Calculated properties

When tetragonal LaVO4 (I41/amd) is calculated with vdW-DF-cx, the cell volume per atom is 15.2 Å³/atom. In the lab, LaVO4 (P21/c) shows a volume of 13.90 Å³/atom (293 K, diffraction).
We ran HSE06 on MoSrF₆ (C2/m, monoclinic) (biaxial ε_∥ = +0.75%, (100) plane) and found that its max. atomic spin moment m_s is 1.256 Bohr magnetons.
When Y₂SeH₄ (R3̄m, rhombohedral) is calculated with MACE-MPA-0 (machine-learned potential), the elastic stiffness constant C44 is 45.59 GPa, the Voigt-Reuss-Hill Poisson ratio ν_VRH is 0.201, the aggregate compressional wave velocity V_P is 5.564 km s⁻¹, the polycrystalline transverse sound velocity is 3.405 km s⁻¹ and the θ_D from elastic constants is 479.7 K.
We ran r2SCAN on B₂AsSb (P4̄m2, tetragonal) (ε_[001] = -2.25%, uniaxial) and found that its cell volume per atom is 15.7 Å³/atom.
When Cu₃PtSr₂ (R3̄m, rhombohedral) is calculated with MACE-MPA-0 (machine-learned potential), the lowest zone-center optical phonon frequency (negative if imaginary) is 65.51 cm⁻¹.
When Ir4Sb4TeSe3 (R3) is calculated with mBEEF, the hole effective mass (harmonic mean over directions) is 0.339 m₀.
When B₃As₂Sb (I4̄m2, tetragonal) (pressurized to 10 GPa) is calculated with HSE06, the theoretical min. direct gap is 1.495 eV.
We ran rVV10 on PtSn₂Zr₂S₁₀ (P3̄m1, trigonal) (pressurized to 1 GPa) (remark: without LO-TO splitting) and found that its highest optical phonon frequency at Γ is 344 cm⁻¹.
We ran HSE06 on ZnS (P6₃mc, hexagonal) (ε_[11̄00] = +1%, uniaxial) and found that its cell volume per atom is 20.0 Å³/atom. As measured, unstrained ZnS (16-layer polytype, P63mc) has a volume of 19.78 Å³/atom (diffraction).
When HgNaSbSe₄ (I4̄, tetragonal) (constrained to the NaHgSbS₄ lattice) is calculated with r2SCAN, the mean nearest-neighbour (NN) spacing is 2.556 Å and the average Se-site bond length (3 nearest neighbors) is 2.642 Å.
When HfTe₄ (P4/mcc, tetragonal) is calculated with PET-OMAD-S (machine-learned potential), the elastic stiffness constant C44 is 14.17 GPa, the Voigt-Reuss-Hill Poisson ratio ν_VRH is 0.210, the aggregate compressional wave velocity V_P is 2.961 km s⁻¹, the polycrystalline transverse sound velocity is 1.793 km s⁻¹ and the θ_D from elastic constants is 188.5 K.
We ran HSE06 on Cs2SeI4 (I4/mmm) (on the lattice of Cs2TeI4) and found that its lowest zone-center optical phonon frequency (negative if imaginary) is 19.04 cm⁻¹.
When NbLaCa₂O₆ (R3, rhombohedral) (pressurized to 16 GPa) is calculated with HSE06+BSE (remark: doubtful), the lowest direct exciton binding energy is 1.010 eV, the energy of the first bright exciton is 4.649 eV and the index of refraction at 589 nm (excitons included) is 2.183.
When BSi₂P (I4̄2d, tetragonal) is calculated with PBEsol, the theoretical VBM–CBM gap is 0.23 eV.
We ran PET-OMAD-S (machine-learned potential) on ZnAg₃La₄ (P4/mmm, tetragonal) (pressurized to 2 GPa) (remark: doubtful: it relaxed to a cell whose proportions differ from the given one's by over 8%; without LO-TO splitting) and found that its highest optical phonon frequency at Γ is 132 cm⁻¹.
We ran HSEsol+SOC on Zn₂AuTa (Fm3̄m, cubic) and found that its density of states N(E) averaged over approximately E_F ± 0.2 eV is 0.417 states/eV per atom and its ⟨v_F⟩ is 3.802 10⁵ m/s.